At the r2SCAN level, W5SiB2 (space group I4/mcm) shows a net moment of 0.00 μB/atom.
According to HSE06, monoclinic SrGa2GeO6 (space group C2/m) has a computed band gap of 5.24 eV.
At the r2SCAN level, orthorhombic Na2MgGeO4 (space group C2221) shows a volume of 13.6 Å³/atom.
According to r2SCAN, for the best-conducting or the mean polarisation, tetragonal Cs2SeI4 (space group I4/mmm) (wavelength: 633, thickness: 10) has an energy of the lowest plasmon for the best-conducting or the mean polarisation of 2.01 eV and a photon energy at which transitions between bands give an ε2 of 1 for the best-conducting or the mean polarisation of 5.53 eV.
At the r2SCAN+U level, rhombohedral Ca2CoPaO6 (space group R-3) shows an energy of formation of -2.98 eV/atom.
At the HSE06 level, tetragonal lead tetrafluorostannate (remark: without LO-TO splitting) shows a top optical phonon of 443 cm-1.
At the PBEsol level, trigonal Ni2Ga3 (space group P-3m1) shows a resistivity at 300 K of a square wire 8 nm wide of 18.5 μΩ cm.
At the r2SCAN, for the best-conducting or the mean polarisation level, tetragonal TlNi2Se2 (space group I4/mmm) shows an energy of the lowest plasmon for the best-conducting or the mean polarisation of 8.48 eV.
At the strained cells' stresses (r2SCAN) level, phenacite (beryllium orthosilicate) (temperature: 300, bands: hse06, carriers: holes, doping: 19) shows a longitudinal modulus, as AMSET was given it of 329 GPa.
According to PBEsol, In2Se2S (space group Cc) has a density of 5.01 g/cm³.
At the r2SCAN with independent particles and HSE06's gap, at long wavelengths level, AgBiTi2O6 (space group Cm) (gap: HSE06, wavelength: 1550, thickness: 500) shows a long-wave refractive index by independent particles of 2.38 and a long-wave birefringence by independent particles of 0.083.
According to r2SCAN with independent particles and HSE06's gap, at 589 nm, β-tin(II) diphosphate (space group P-1) has a birefringence at 589 nm, if that lies below the direct gap of 0.056 and a refractive index at 589 nm, if that lies below the direct gap of 1.84.
At the PBEsol, harmonic level, cubic CaMgIn6 (space group Fm-3m) shows a lowest optical phonon at Γ (negative if imaginary) by PBEsol of 26 cm⁻¹, a highest phonon at Γ without the LO shift by PBEsol of 196 cm⁻¹, a lowest phonon among the waves that double the cell (negative if imaginary) by PBEsol of 34 cm⁻¹, a most imaginary phonon (negative, or 0 if there is none) by PBEsol of 0 cm⁻¹, a top of the phonon spectrum by PBEsol of 196 cm⁻¹ and a mean phonon frequency by PBEsol of 95 cm⁻¹.
According to HSE06, Ca3Co2O6 (space group C2/m) has a computed band gap of 3.79 eV. Measurements on Ca3Co2O6 (R-3c) find a band gap of 1.55 eV (film, 100 nm, optical absorption).
According to r2SCAN+rVV10, monoclinic potassium dioxodithiomolybdate (K2MoO2S2) (space group C2/c) has a lowest optical vibration at Γ of 42 cm⁻¹ and a highest vibration at Γ, with the longitudinal shift of 910 cm⁻¹.
According to r2SCAN+rVV10, orthorhombic SrPbCl4 (space group Pmn21) has a volume of 25.6 Å³/atom.
At the optB86b-vdW level, triclinic Hg4(BF4)F (space group P1) shows an energy of formation of -1.67 eV/atom.
According to HSE06, monoclinic anhydrous sodium sulfate (Na2SO4) (space group C2) has a computed band gap of 6.59 eV.
According to r2SCAN, orthorhombic barium dichloride has an energy of formation of -2.95 eV/atom. Measurements on it find a formation enthalpy of -855 kJ/mol, or -2.954 eV/atom (298 K).
According to PBEsol, tetragonal CsIr2P2 (space group I4/mmm) has a phonon-limited resistivity at 300 K of 21.9 μΩ cm.
At the r2SCAN level, trigonal LiThCuP2 (space group P-3m1) shows a computed least direct gap of 1.06 eV.
At the a learned potential, quasi-harmonic to first order, on a structure that the potential relaxed and DFT didn't level, hexagonal Zr5Os3N (space group P63/mcm) shows a thermal expansion along c at 300 K by a learned potential of 6.9 10⁻⁶/K.
According to r2SCAN, tetragonal ZrTl (space group P4/mmm) has a phonon-limited resistivity at 300 K of 14.5 μΩ cm.
At the r2SCAN+rVV10 level, monoclinic BaSrNI (space group P2/m) shows a volume of 29.1 Å³/atom.
At the r2SCAN level, rhombohedral Th2GeWN6 (space group R3) shows an energy of formation of -1.07 eV/atom.
At the r2SCAN+rVV10 level, tetragonal NaTa4O6 (space group P4/mmm) shows a volume of 12.5 Å³/atom.
At the r2SCAN+D4 level, trigonal AlSiTe3 (space group P-31m) shows a density of 4.95 g/cm³ and an energy above competing phases of -21 meV/atom.
According to r2SCAN, monoclinic TlFe3Te3 (space group P21/m) has a net moment of 0.71 μB/atom.
At the Boltzmann equation in PET-OMAD, on a structure that the potential relaxed and DFT didn't level, orthorhombic Rb2PtAs2 (space group Cmcm) (temperature: 300) shows a mean lattice thermal conductivity at 300 K by the Boltzmann equation in a learned potential of 0.51 W/(m K), a lattice thermal conductivity in its best direction at 300 K by the Boltzmann equation in a learned potential of 0.67 W/(m K), a lattice thermal conductivity in its worst direction at 300 K by the Boltzmann equation in a learned potential of 0.40 W/(m K), a ratio of the best direction's lattice thermal conductivity to the worst's at 300 K by the Boltzmann equation in a learned potential of 1.67, a mean lattice thermal conductivity with one isotope of each element at 300 K by the Boltzmann equation in a learned potential of 0.51 W/(m K) and a mean width of the phonons, as a share of their frequency, at 300 K by the Boltzmann equation in a learned potential of 4.9 %.
According to r2SCAN, KBi (space group Pmma) (wavelength: 1550, thickness: 10) has a contrast of the reflectance between polarisations at 1550 nm of 51 points.
According to r2SCAN+rVV10, monoclinic KBeBO3 (space group P21) has a volume of 11.3 Å³/atom.
According to r2SCAN, orthorhombic rubidium tantalate (RbTaO3) (space group Amm2) has a density of 7.85 g/cm³.